Calculated properties

When a freestanding sheet of HfI2N2Zr is calculated with GLLB-SC, the calculated energy band gap is 1.58 eV.

We ran GGA-PBE on GaSb-I (+1.5% [110] uniaxial strain, lateral dimensions fixed) and found that its calculated energy band gap is 0.00 eV. In experiments on unstrained GaSb (zinc blende, F-43m), the band gap is 0.72 eV (300 K, optical absorption).

We ran PBE0@PBE on Hf3O8Sn in #65 and found that its calculated energy band gap is 4.55 eV.

We ran GGA-PBEsol on fcc Co and found that its density of states within about 0.2 eV of the Fermi energy is 1.142 states/eV per atom, its average Fermi velocity is 3.742 10⁵ m/s, its spin polarization P close to the Fermi level is -73.81 %, its Voigt–Reuss–Hill shear modulus is 113.9 GPa, its isotropic Young's modulus in the Voigt–Reuss–Hill (VRH) scheme is 294.6 GPa and its elastic modulus C11 is 326.5 GPa. As measured, Co (Fm-3m) has a Young's modulus of 199.7 GPa (β (fcc), 298 K) and a C11 of 225 GPa (298 K). As measured, Co (P63/mmc) has a shear modulus of 76.532 GPa.

We ran PET-OMat-S (machine-learned potential) on ordered In0.5Ga0.5Te in #187 (remark: doubtful: it includes the strain energy of another functional's geometry) and found that its formation enthalpy is -0.34 eV per atom.

When B2C3Hf2Ti3 in #8 (under biaxial strain of -1% in the (010) plane) is calculated with LDA, the density of states within about 0.2 eV of the Fermi energy is 0.302 states/eV per atom.

When MoS8WZr2 in #156 (-1.5% axial strain in the [1-100] direction) is calculated with PBE+D3(BJ) (remark: doubtful), the density of states within about 0.4 eV of the Fermi energy is 0.156 states/eV per atom.

When ordered Ni2Ge0.5Si0.5 in #187 (under 12 GPa) is calculated with PET-OMat-S (machine-learned potential), the average volume per atom is 10.8 Å^3/atom.

We ran LDA on AlP in P63mc (on the lattice of AlAs) (remark: without LO-TO splitting) and found that its maximum zone-center phonon frequency (no LO-TO splitting) is 384 1/cm.

We ran GGA-PBEsol on FeNi in #221 and found that its average volume per atom is 11.0 Å^3/atom. Measurements on FeNi (P4/mmm) find a volume of 11.49 Å³/atom (diffraction).

We ran MACE-MPA-0 (machine-learned potential) on AlTi3 in #194 (remark: without LO-TO splitting) and found that its maximum zone-center phonon frequency (no LO-TO splitting) is 267 1/cm.

We ran GGA-PBEsol on GaPO4 in C2221 (-0.8% uniaxial strain along [010]) and found that its maximum distance from P to its first-shell neighbors is 1.543 Å and its average transverse strain is 0.174 %.

We ran GGA-PBEsol on thiospinel Cr2CuS4 (under 5 GPa) and found that its calculated energy band gap is 0.00 eV. When Cr2CuS4 (spinel, Fd-3m) at ambient pressure is measured, the band gap is 0 eV (metallic, no gap).

When Na2O4Os in #189 (under biaxial strain of -3.6% in the (0001) plane) is calculated with GGA-PBE (remark: doubtful: the gap is so narrow that the bands may be inverted), the hole effective mass (harmonic mean over directions) is 1.400 mₑ.

We ran rev-vdW-DF2 on a sheet of PtSSe (+0.8% biaxial strain in its plane) (remark: doubtful) and found that its EA is 4.26 eV.

When ordered Ga0.25Al0.75N in #6 (Pm ordering, 42% unlike pairs) is calculated with HSE06@PBE, the calculated energy band gap is 4.90 eV. As measured, Ga0.25Al0.75N (alloy, wurtzite, P63mc) has a band gap of 5.25 eV (film, 300 K, deep-UV photoluminescence).

When ordered Mg0.5Hg0.5S in #160 (under biaxial strain of -3.6% in the (0001) plane) is calculated with GGA-PBEsol, the perpendicular strain ε⊥ along the (0001) normal is 3.513 %.

We ran r²SCAN on CN4Ta2V3 in #156 (under biaxial strain of +2.4% in the (10-10) plane) and found that its average volume per atom is 10.0 Å^3/atom.

We ran PET-OMat-S+D3(BJ) (machine-learned potential) on ordered ZnTe0.75Se0.25 in #215 and found that its frequency of the lowest Γ-point optical mode (negative values denote imaginary frequencies) is 44.17 1/cm.

We ran LDA on Ba2ScTaO6 in P4/mmm and found that its calculated minimum direct band gap is 1.000 eV. In experiments on Ba2ScTaO6 (Fm-3m), the band gap is 4.66 eV (powder, diffuse reflectance).

We ran HSE06@PBE on In2O3 in C2/m and found that its calculated energy band gap is 2.21 eV. In experiments on In2O3 (phase not stated), the optical gap is 3.7 eV (direct).

When B2FeO6Sn in #2 is calculated with PBE+U, the average volume per atom is 10.2 Å^3/atom.

We ran PBE+D3(BJ) on C3Ge4Si5 in #156 (under 2 GPa) and found that its average volume per atom is 16.5 Å^3/atom.

We ran LDA on S2Ti in #164 and found that its average volume per atom is 17.2 Å^3/atom. Measurements on it find a volume of 18.96 Å³/atom (diffraction).

We ran rev-vdW-DF2 on NbSiCSn in R3m and found that its average volume per atom is 16.3 Å^3/atom.

When AlGeHfN in #187 (under 1.5 GPa) is calculated with GGA-PBE, the density of states within about 0.2 eV of the Fermi energy is 0.212 states/eV per atom.

We ran GGA-PBEsol on Al2CGeMg in #156 (under 3 GPa) and found that its average volume per atom is 14.8 Å^3/atom.

We ran PET-OMat-S (machine-learned potential) on GeSiTa in #43 (+1.5% axial strain in the [100] direction) and found that its average volume per atom is 15.7 Å^3/atom.

When KScPb2O6 in Amm2 is calculated with r²SCAN, the formation enthalpy is -1.63 eV per atom.

When F6MnNaV in #102 (+1% biaxial strain parallel to (001), zero out-of-plane strain) is calculated with LAK (remark: doubtful: the run may have ended in a false, metastable or unconverged electronic or spin state), the calculated energy band gap is 0.00 eV.

When CaCuO12V4 in #2 is calculated with PET-OMat-S (machine-learned potential), the Voigt–Reuss–Hill shear modulus is 25.20 GPa, the isotropic Young's modulus in the Voigt–Reuss–Hill (VRH) scheme is 60.96 GPa, the Poisson's ratio (Voigt–Reuss–Hill average) is 0.209, the polycrystalline longitudinal sound velocity is 4.587 km/s, the shear sound speed (polycrystalline) is 2.781 km/s and the Debye temperature (elastic) is 378.4 K.

When Pd3Se5Te in #156 is calculated with PBE+D3(BJ), the mass density is 7.770 g/cc, the ⟨dNN⟩ is 2.557 Å, the lattice parameter a is 3.810 Å, the unit cell dimension c is 14.31 Å and the mean distance d_avg of the 6 nearest atoms from the Pd site is 2.562 Å.